Computed values

We ran r2SCAN meta-GGA on Nb2AlC MAX phase (remark: doubtful: it includes the strain energy of another functional's geometry) and found that its formation enthalpy is -0.63 eV/atom.

When a (10-10) film of AuCuSn2 (about 7 Å thick, with Bi for the outermost Sn) is calculated with DFT (PBEsol), the work function φ is 4.47 eV.

We ran DFT (PBE) on the neutral Se vacancy (next to 1 Cd and 3 Zn) in monoclinic Cd2 Se2 Te1 Zn1 [#8] (vs. pure elements, 36 atoms/cell) (remark: doubtful: it includes the strain energy of another functional's geometry) and found that its formation enthalpy is 2.47 eV.

We ran DFT (PBE) on a Ti-for-Al substitution (6-fold site) in monoclinic Al3 N4 Y1 [#12] (site fraction 1/12) and found that its a-axis length is 9.994 Å, its b is 3.013 Å, its c-axis length is 5.597 Å, its average bond length at the dopant site (6 nearest neighbors) is 2.174 Å and its volume change per atom is -0.100 %.

We ran PW91 on neutral antisite Si on the Ge sublattice in zinc blende SiGe (32-atom cell, Si-rich growth conditions) (remark: doubtful) and found that its formation enthalpy is 0.01 eV.

When a (0001)-oriented surface of trigonal Ga3 Ni2 [#164] (thickness t = 14.8 Å) is calculated with DFT (PBEsol), the work function φ is 4.53 eV.

When a (110)-oriented surface of cubic Na2Te (sodium telluride) [#225] (thickness t = 15.5 Å) is calculated with DFT-LDA, the electron affinity is 3.00 eV.

We ran DFT (PBEsol) on HfZrN2 [P-6m2] (remark: doubtful) and found that its Fermi velocity averaged over the Fermi surface is 4.832 10⁵ m/s.

We ran PET-OMAD-S+D3(BJ) (machine-learned potential) on triclinic S1 Se1 Sn1 [#1] and found that its formation enthalpy is -0.48 eV/atom.

When an In-for-W substitution (site 2 of 2) in trigonal C2 Si1 W1 [#156] (x_In = 25%) is calculated with r2SCAN meta-GGA, the density of states within about 0.4 eV of the Fermi energy is 0.275 states/eV per atom.

We ran MACE-MPA-0+D3(BJ) (machine-learned potential) on a (010)-oriented surface of monoclinic copper germanium sulfide (thickness t = 17.0 Å) and found that its specific surface energy is 0.75 J/m^2.

We ran PBEsol+D3(BJ) on Si3C2Ge [I-4m2] (remark: doubtful: it includes the strain energy of another functional's geometry) and found that its formation enthalpy is 0.13 eV/atom.

When an O-for-C substitution (next to 6 Mo) in hexagonal C4 Mo3 W1 [#187] (site fraction 1/12) is calculated with DFT (PBE) (remark: doubtful: it includes the strain energy of another functional's geometry), the substitutional energy is -1.99 eV.

When a sheet of NbMoReS6 [Cm] (1 layer) is calculated with PBE+D3(BJ), the IP is 5.66 eV.

We ran HSE06 hybrid DFT on a (001)-oriented surface of orthorhombic CdCl2 (cadmium(II) chloride) [#58] (thickness t = 3.9 Å) and found that its calculated minimum direct band gap is 4.677 eV. When bulk CdCl2 (R-3m) is measured, the band gap is 6.4 eV (single crystal, near-normal-incidence reflectance).

When a (110)-oriented surface of monoclinic Mo2 W3 [#12] (thickness t = 4.2 Å) is calculated with PBE+rVV10L, the density of states within about 0.2 eV of the Fermi energy is 1.024 states/eV per atom.